Calculated properties

| crystal | space group | case | method | remark | result | measured |
|---|---|---|---|---|---|---|
| ordered BeTe0.25Se0.75 | No. 215 | temperature: 300 | Boltzmann equation in r2SCAN+rVV10 | - | orientation-averaged phonon thermal conductivity at room temperature from r²SCAN Boltzmann transport calculations 49.59 W/(m·K); vdW-corrected r2SCAN phonon thermal conductivity κph in the direction of poorest heat conduction at room temperature 49.6 W/(m·K); κL anisotropy (max/min) at room temperature from the r²SCAN phonon BTE 1.00; mean relative phonon linewidth at room temperature (BTE, r2SCAN) 0.26 %; fractional contribution of intermode tunnelling to κph at room temperature from the phonon Boltzmann equation in r2SCAN 0.40 % | - |
| ordered CdSe0.25S0.75 | No. 121 | temperature: 300, grain: 50 | Boltzmann equation in r2SCAN | - | orientation-averaged phonon thermal conductivity at room temperature from r²SCAN Boltzmann transport calculations 8.63 W/(m·K); lowest principal lattice thermal conductivity at room temperature from the phonon Boltzmann equation with r2SCAN force constants 8.62 W/(m·K); κL anisotropy (max/min) at room temperature from the r²SCAN phonon BTE 1.01; mean relative phonon linewidth at room temperature (BTE, r2SCAN) 1.62 %; fractional contribution of intermode tunnelling to κph at room temperature from the phonon Boltzmann equation in r2SCAN 1.33 %; r2SCAN orientationally averaged lattice thermal conductivity κ_lat for 50 nm grains at room temperature 2.6 W/(m·K) | - |
| AlGa3Au3CuTe8 | No. 81 | temperature: 300 | Boltzmann equation in r2SCAN+rVV10 | - | orientation-averaged phonon thermal conductivity at room temperature from r²SCAN Boltzmann transport calculations 0.45 W/(m·K); lowest principal lattice thermal conductivity at room temperature from the phonon Boltzmann equation with r2SCAN force constants 0.42 W/(m·K); κL anisotropy (max/min) at room temperature from the r²SCAN phonon BTE 1.12; mean relative phonon linewidth at room temperature (BTE, r2SCAN) 5.70 % | - |
| mercury indium selenide (HgIn2Se4) | No. 111 | temperature: 300 | Boltzmann equation in r2SCAN+rVV10 | - | orientation-averaged phonon thermal conductivity at room temperature from r²SCAN Boltzmann transport calculations 1.97 W/(m·K); lowest principal lattice thermal conductivity at room temperature from the phonon Boltzmann equation with r2SCAN force constants 1.48 W/(m·K); κL anisotropy (max/min) at room temperature from the r²SCAN phonon BTE 1.50; mean relative phonon linewidth at room temperature (BTE, r2SCAN) 2.15 %; fractional contribution of intermode tunnelling to κph at room temperature from the phonon Boltzmann equation in r2SCAN 4.53 % | - |
| Bi2Mg2Ca | No. 164 | temperature: 300, grain: 50 | Boltzmann equation in r2SCAN | - | orientation-averaged phonon thermal conductivity at room temperature from r²SCAN Boltzmann transport calculations 4.73 W/(m·K); lowest principal lattice thermal conductivity at room temperature from the phonon Boltzmann equation with r2SCAN force constants 4.67 W/(m·K); κL anisotropy (max/min) at room temperature from the r²SCAN phonon BTE 1.04; mean relative phonon linewidth at room temperature (BTE, r2SCAN) 1.44 %; fractional contribution of intermode tunnelling to κph at room temperature from the phonon Boltzmann equation in r2SCAN 1.07 %; r2SCAN orientationally averaged lattice thermal conductivity κ_lat for 50 nm grains at room temperature 2.2 W/(m·K) | thermal conductivity = 2.91 W/(m K) (polycrystal, 295 K, less the electrons' part, measured total less Wiedemann-Franz electronic part) |
| Pr3Sr2As4Br | No. 194 | temperature: 300 | Boltzmann equation in r2SCAN+rVV10 | without scattering by electrons | orientation-averaged phonon thermal conductivity at room temperature from r²SCAN Boltzmann transport calculations 3.38 W/(m·K); vdW-corrected r2SCAN phonon thermal conductivity κph in the direction of poorest heat conduction at room temperature 1.33 W/(m·K); maximum-to-minimum directional phonon thermal conductivity ratio at room temperature from vdW-corrected r²SCAN 3.3 | - |
| ordered Cd0.5Zn0.5Sb | No. 29 | temperature: 300 | Boltzmann equation in r2SCAN+rVV10 | - | orientation-averaged phonon thermal conductivity at room temperature from r²SCAN Boltzmann transport calculations 1.51 W/(m·K); lowest principal lattice thermal conductivity at room temperature from the phonon Boltzmann equation with r2SCAN force constants 1.42 W/(m·K); κL anisotropy (max/min) at room temperature from the r²SCAN phonon BTE 1.16; mean relative phonon linewidth at room temperature (BTE, r2SCAN) 4.16 %; fractional contribution of intermode tunnelling to κph at room temperature from the phonon Boltzmann equation in r2SCAN 9.13 % | - |
| ordered Sn0.75Ge0.25Se | No. 6 | temperature: 300 | Boltzmann equation in r2SCAN+rVV10 | - | orientation-averaged phonon thermal conductivity at room temperature from r²SCAN Boltzmann transport calculations 1.72 W/(m·K); lowest principal lattice thermal conductivity at room temperature from the phonon Boltzmann equation with r2SCAN force constants 0.79 W/(m·K); κL anisotropy (max/min) at room temperature from the r²SCAN phonon BTE 3.87; mean relative phonon linewidth at room temperature (BTE, r2SCAN) 1.75 %; fractional contribution of intermode tunnelling to κph at room temperature from the phonon Boltzmann equation in r2SCAN 4.91 % | - |